TaVO5 in Pmn21, No. 31 by SCAN -> formation energy -2.78 eV/atom
SbAlN2 in Cm, No. 8 by MS2 (remark: doubtful: it includes the strain energy of another functional's geometry) -> formation energy -0.42 eV/atom
AgZn5AlSn in R3m, No. 160 by DFT-PBEsol -> formation energy 0.09 eV/atom
Hf3SnO8 in Amm2, No. 38 by DFT-r2SCAN (remark: doubtful: it includes the strain energy of another functional's geometry) -> formation energy -3.34 eV/atom
TaNbCN in P3m1, No. 156 by DFT-r2SCAN -> formation energy -0.52 eV/atom
Hf2MoRu3Si3 in Amm2, No. 38 by DFT-PBEsol -> formation energy -0.79 eV/atom
NbSiC2 in P3m1 by DFT-PBE -> formation energy -0.03 eV/atom
GeSi3O8 in R3m, No. 160 by PBE+D3 (remark: doubtful: it includes the strain energy of another functional's geometry) -> formation energy -2.37 eV/atom
Na6CTe in P-6m2, No. 187 by MACE-MPA-0 (machine-learned potential) -> formation energy 0.15 eV/atom
Zr4NbN5 in Immm, No. 71 by PET-OMat-S (machine-learned potential) -> formation energy -1.64 eV/atom
HfWCoSi2 in I-4m2 by r²SCAN+rVV10 (remark: doubtful: it includes the strain energy of another functional's geometry) -> formation energy -0.29 eV/atom
D023 hafnium trialuminide by DFT-PBE (remark: doubtful: it includes the strain energy of another functional's geometry) -> formation energy -0.40 eV/atom; vs observed: formation enthalpy -148 kJ/mol, or -0.3835 eV/atom (powder, 300 K, high-temperature direct drop calorimetry)
Ag2AlGaSe4 in I-4, No. 82 by PET-MAD-S 1.6 (machine-learned potential) -> formation energy -0.64 eV/atom
Hf2Sn2S3Se5, 2D slab by MACE-MPA-0 (machine-learned potential) -> formation energy -0.91 eV/atom
TiPtSi2 in Pmmm by LAK (remark: doubtful: it includes the strain energy of another functional's geometry) -> formation energy -0.44 eV/atom
BiP2 in P21/m, No. 11 by DFT (LDA) -> formation energy 0.19 eV/atom